Computed values

At the SevenNet-l3i5 (machine-learned potential) level, InGaO3 [#12] shows an average volume per atom of 12.0 Å³/atom. In the lab, InGaO3 (P63/mmc) shows a volume of 11.42 Å³/atom (diffraction).